DFT results

crystal, symmetry, case, theory, remark, result, experimental value
Zn4S3Te, No. 121, -, DFT (LDA), -, harmonic average of the effective mass of holes over crystal directions 0.290 m_e, -
intermetallic Ti2LiAl3, No. 65, keeping the Ti2ZnAl3 lattice, DFT (r2SCAN), -, e-ph coupling constant 0.193; mean free path le of conduction electrons at room temperature 10.01 nm, -
BeAl2SiN4, I-42m, -, DFT (r2SCAN), -, a 4.220 Å; lattice parameter c 8.446 Å; density 3.247 g/cm³; mean nearest-neighbour (NN) spacing 1.793 Å, -
K2PbSe2O8, R-3m, -1.6% biaxial strain in the (11-20) plane, PET-OMat-S+D3(BJ) (machine-learned potential), -, volume 15 Å³/atom, -
strontium palladium fluoride SrPdF6, No. 166, -, mBEEF, doubtful, harmonic average of the effective mass of holes over crystal directions 4.328 m_e, -
GdIrSi3, I4mm, -, DFT-PBEsol, without LO-TO splitting, maximum zone-center phonon frequency (no LO-TO splitting) 419 cm-1, -
Be2Zn2S3Se, Pm, -, DFT (r2SCAN), -, theoretical VBM–CBM gap 3.0 eV, -
rocksalt GaP, No. 225, -, PET-OMAD-S (machine-learned potential), -, volume 16 Å³/atom, GaP (F-43m): volume 20.24 Å³/atom (diffraction)
intermetallic Zr2TiAu, No. 123, -, DFT (r2SCAN), -, lowest optical-branch frequency at the BZ center (negative for an imaginary mode) 88.95 cm-1, -
B19 VPt, No. 51, -, DFT-PBEsol, -, bulk modulus K 268 GPa, -
intermetallic HfPtPdCu, No. 119, -, hybrid DFT (HSE06), -, heat of formation -0.9 eV/atom, -
lanthanum gold selenide LaAuSe2, No. 12, (001) in-plane biaxial strain of -3%, M05-2X, -, theoretical VBM–CBM gap 4.1 eV, -
intermetallic RuRh2In2Ga, No. 139, -, PET-OMat-S (machine-learned potential), -, bulk modulus K 158 GPa, -
intermetallic HfAuAl, No. 216, -, WC, doubtful, harmonic average of the effective mass of holes over crystal directions 1.083 m_e, -
magnesium sulfide MgS, No. 136, -, hybrid DFT (HSE06), -, theoretical minimum vertical band gap 4.514 eV, -
potassium indium bromide K3In2Br5, No. 139, -, DFT-PBEsol, -, harmonic average of the effective mass of holes over crystal directions 0.377 m_e; modulus of rigidity (Hill average) 7.36 GPa; isotropic Young's modulus in the Voigt–Reuss–Hill (VRH) scheme 19.38 GPa; stiffness matrix element C11 27.42 GPa; stiffness matrix element C12 19.33 GPa, -
MgTlO6Br, No. 149, -, hybrid DFT (HSE06), -, heat of formation -0.4 eV/atom, -
PbCd3Se3Te, No. 25, (010) in-plane biaxial strain of +3%, hybrid DFT (HSE06), -, theoretical minimum vertical band gap 2.162 eV, -
Hf3SeS5, R3, -, rVV10, -, average electron effective mass 0.60 m_e, -
tungsten tantalum niobium carbide WTaNb2C2, No. 156, -, DFT-PBEsol, without LO-TO splitting, maximum zone-center phonon frequency (no LO-TO splitting) 662 cm-1, -
YZrIr2Al, I-4m2, -, BEEF-vdW, -, volume 20 Å³/atom, -
TaNbAsP3, No. 1, -, hybrid DFT (HSE06), -, theoretical VBM–CBM gap 0.0 eV, -
cesium rubidium calcium hydride CsRbCaH4, No. 107, shear strain of +1.5% between the [100] and [001] directions, DFT-PBEsol, -, static dielectric constant ε0 9, -
intermetallic Pt8NiAg, No. 10, -, DFT (r2SCAN), -, average DOS within approximately ±0.4 eV of the Fermi level 1.062 states/eV per atom; DOS spin polarization near EF -6.17 %; maximum atom-resolved spin moment 1.134 μB, -